DFT results

We ran r²SCAN on HoAsS [Pnma] (at 600 K) (remark: metallic, and in good metals electrons carry most of the heat; the lattice part leaves out scattering by electrons, so may be too high) and found that its a-axis phonon thermal conductivity κph is 2.0 W m⁻¹ K⁻¹, its lattice contribution to the b-axis thermal conductivity is 5.3 W m⁻¹ K⁻¹ and its lattice part of the thermal conductivity along c is 4.9 W m⁻¹ K⁻¹.
We ran r²SCAN on YAgSeS [Cmm2] (at 300 K) and found that its a-axis phonon thermal conductivity κph is 1.7 W m⁻¹ K⁻¹, its lattice contribution to the b-axis thermal conductivity is 1.6 W m⁻¹ K⁻¹ and its lattice part of the thermal conductivity along c is 1.6 W m⁻¹ K⁻¹.
When HoPS [Pnma] (at 600 K) is calculated with r²SCAN, the a-axis phonon thermal conductivity κph is 3.5 W m⁻¹ K⁻¹, the lattice contribution to the b-axis thermal conductivity is 4.2 W m⁻¹ K⁻¹ and the lattice part of the thermal conductivity along c is 1.6 W m⁻¹ K⁻¹.
We ran r²SCAN on Hf3ZrO8 [P1] (at 600 K) and found that its a-axis phonon thermal conductivity κph is 4.4 W m⁻¹ K⁻¹, its lattice contribution to the b-axis thermal conductivity is 5.1 W m⁻¹ K⁻¹ and its lattice part of the thermal conductivity along c is 4.7 W m⁻¹ K⁻¹.
We ran r²SCAN on CuCrSe2 [R3m] (at 300 K) and found that its κ_lat is 2.9 W m⁻¹ K⁻¹, its monoisotopic lattice thermal conductivity is 2.9 W m⁻¹ K⁻¹, its lattice thermal conductivity at a grain size of 100 nm is 1.8 W m⁻¹ K⁻¹, its lattice thermal diffusivity is 1.4 mm²/s, its volumetric specific heat at constant volume is 2.05 MJ/(m³ K) and its heat-capacity-weighted relative anharmonic linewidth (% of phonon frequency) is 4.9.
When chalcopyrite MgSiAs2 [I-42d] (at 600 K) is calculated with r²SCAN, the a-axis phonon thermal conductivity κph is 9.2 W m⁻¹ K⁻¹, the lattice contribution to the b-axis thermal conductivity is 9.2 W m⁻¹ K⁻¹ and the lattice part of the thermal conductivity along c is 9.4 W m⁻¹ K⁻¹.
We ran r2SCAN+rVV10 on CrMoSe4 [P-6m2] (at 600 K) (remark: metallic, and in good metals electrons carry most of the heat; the lattice part leaves out scattering by electrons, so may be too high) and found that its a-axis phonon thermal conductivity κph is 19 W m⁻¹ K⁻¹, its lattice contribution to the b-axis thermal conductivity is 19 W m⁻¹ K⁻¹ and its lattice part of the thermal conductivity along c is 0.52 W m⁻¹ K⁻¹.
We ran r²SCAN on Ga2S3 [Imm2] (at 600 K) and found that its a-axis phonon thermal conductivity κph is 9.4 W m⁻¹ K⁻¹, its lattice contribution to the b-axis thermal conductivity is 4.7 W m⁻¹ K⁻¹ and its lattice part of the thermal conductivity along c is 4.2 W m⁻¹ K⁻¹.
We ran r2SCAN+rVV10 on Y3BiS6 [R-3] (at 300 K) and found that its κ_lat is 3.1 W m⁻¹ K⁻¹, its monoisotopic lattice thermal conductivity is 3.2 W m⁻¹ K⁻¹, its lattice thermal conductivity at a grain size of 100 nm is 1.8 W m⁻¹ K⁻¹, its lattice thermal diffusivity is 2.1 mm²/s, its volumetric specific heat at constant volume is 1.47 MJ/(m³ K) and its heat-capacity-weighted relative anharmonic linewidth (% of phonon frequency) is 1.8.
When CoSbS (Pbca) is measured, the thermal conductivity is 7.86 W/(m K) (polycrystal, 98% dense, 300 K, laser flash with DSC heat capacity). We ran r²SCAN on CoSbS [P2_13] (at 300 K) and found that its κ_lat is 15 W m⁻¹ K⁻¹, its monoisotopic lattice thermal conductivity is 15 W m⁻¹ K⁻¹, its lattice thermal conductivity at a grain size of 100 nm is 7.6 W m⁻¹ K⁻¹, its lattice thermal diffusivity is 6.5 mm²/s, its volumetric specific heat at constant volume is 2.25 MJ/(m³ K) and its heat-capacity-weighted relative anharmonic linewidth (% of phonon frequency) is 0.37.
When orthorhombic SiS2 (at 300 K) is calculated with r2SCAN+rVV10, the a-axis phonon thermal conductivity κph is 1.1 W m⁻¹ K⁻¹, the lattice contribution to the b-axis thermal conductivity is 1.2 W m⁻¹ K⁻¹ and the lattice part of the thermal conductivity along c is 35 W m⁻¹ K⁻¹.
When chalcopyrite MgSiN2 [I-42d] (at 600 K) is calculated with r²SCAN, the a-axis phonon thermal conductivity κph is 29 W m⁻¹ K⁻¹, the lattice contribution to the b-axis thermal conductivity is 29 W m⁻¹ K⁻¹ and the lattice part of the thermal conductivity along c is 25 W m⁻¹ K⁻¹.